Computed values

When cubic zirconium(III) nitride is calculated with MS2, the second-order elastic constant C33 is 569 GPa, the second-order elastic constant C44 is 123 GPa and the second-order elastic constant C66 is 123 GPa. When it is measured, the C44 is 138 GPa (rock salt).
We ran HSE06+D3 on antimony sulfide bromide (Pnma, orthorhombic) and found that its E_form is -0.5 eV/atom.
We ran HSEsol on Au2V (Cmcm, orthorhombic) and found that its V/N is 16 Å^3/atom. Measurements on it find a volume of 15.93 Å³/atom (diffraction).
We ran optB86b-vdW on Ba2InSbSe5 (Cmc2_1, orthorhombic) and found that its E_form is -1.2 eV/atom.
When half-Heusler titanium nickel stannide is calculated with vdW-DF-cx, the V/N is 17 Å^3/atom. When it is measured, the volume is 17.44 Å³/atom (diffraction).
When Pd2ZrIn (Fm-3m) is calculated with vdW-DF3-opt2, the V/N is 18 Å^3/atom.
We ran r²SCAN+rVV10 on tetragonal sodium tetrathioantimonate and found that its unit cell dimension a is 7.068 angstrom and its unit cell dimension c is 7.271 angstrom. Experiment gives it a = 7.163, c = 7.295 Å (tetragonal, synchrotron powder XRD).
We ran vdW-DF2 on Ag2GeS3 (Cmc2_1, orthorhombic) and found that its unit cell dimension a is 12.345 angstrom, its unit cell dimension b is 7.303 angstrom and its unit cell dimension c is 6.759 angstrom. When it is measured, a = 11.788, b = 7.075, c = 6.343 Å (300 K, synchrotron powder XRD, on the paper's own axes).
We ran DFT-HSE06 on cubic nickel(II) chromite and found that its unit cell dimension a is 8.312 angstrom. As measured, NiCr2O4 (Fd-3m) has a = 8.318 Å (cubic, X-ray diffraction).
When L12 CrPt3 (Pm-3m) is calculated with r²SCAN0, the V/N is 15 Å^3/atom. Experimentally, it has a volume of 14.52 Å³/atom (diffraction).
When B2 thallium monobromide is calculated with DFT-PBEsol, the second-order elastic constant C33 is 43.5 GPa, the second-order elastic constant C44 is 10.3 GPa and the second-order elastic constant C66 is 10.3 GPa. Experimentally, TlBr (Pm-3m) has a C44 of 7.57 GPa (cubic, single crystal, 298 K).
We ran r²SCAN0 on m-lanthanum orthovanadate (remark: the highest of several in any direction) and found that its ωLO(Γ) is 990 cm⁻¹.
We ran G0W0 from r²SCAN on B1 strontium monosulfide (geometry optimized at the r²SCAN+rVV10 level) and found that its calculated Eg (direct) is 4.97 eV. Experiment gives SrS (Fm-3m) a smallest direct gap of 4.83 eV (NaCl structure, 2 K, at X).
When NaCl-type calcium monoselenide (geometry optimized at the r²SCAN+rVV10 level) is calculated with G0W0 from PBE, the calculated Eg (direct) is 4.74 eV. In experiments on it, the smallest direct gap is 4.9 eV (NaCl type, single crystal, 2 K, direct gap at X point).
We ran DFT (LDA) on chalcopyrite silver indium ditelluride and found that its unit cell dimension a is 6.354 angstrom and its unit cell dimension c is 12.631 angstrom. In the lab, AgInTe2 (I-42d) shows a = 6.43, c = 12.59 Å (chalcopyrite).
We ran GLLB-SC on 1:2 ordered perovskite barium magnesium tantalum oxide (r2SCAN-optimized structure) and found that its calculated VBM–CBM gap is 5.9 eV.
We ran r²SCANh on K2PdSe10 (Pbam, orthorhombic) and found that its E_form is -0.5 eV/atom.
We ran optB86b-vdW on h-holmium manganite and found that its unit cell dimension a is 6.068 angstrom and its unit cell dimension c is 11.460 angstrom. As measured, HoMnO3 (P63cm) has a = 6.141, c = 11.434 Å (X-ray diffraction).
When NaInSe2 (R-3m) is calculated with r²SCAN+rVV10, the E_coh is 3.31 eV/atom.
When BaCuFTe (P4/nmm, tetragonal) is calculated with DFT (LDA), the unit cell dimension a is 4.313 angstrom and the unit cell dimension c is 9.111 angstrom. In experiments on it, a = 4.43, c = 9.371 Å (cell quoted from ICSD entry 245624).
We ran DFT-r2SCAN on body-centered orthorhombic beryllium dihydride and found that its bulk modulus B0 is 27 GPa.
We ran revPBE on filled skutterudite Fe4LaSb12 and found that its V/N is 23 Å^3/atom.
When Ba3S7Zr2 (P4_2/mnm, tetragonal) is calculated with BEEF-vdW, the V/N is 27 Å^3/atom. When Ba3S7Zr2 (P42/mnm) is measured, the volume is 26.32 Å³/atom (153 K, diffraction).
We ran r²SCAN0 on lillianite Bi2Pb3S6 (remark: it relaxed far from the starting structure) and found that its unit cell dimension a is 4.096 angstrom, its unit cell dimension b is 13.476 angstrom and its unit cell dimension c is 20.788 angstrom. Experiment gives it a = 4.09, b = 13.58, c = 20.51 Å (diffraction, on the paper's own axes).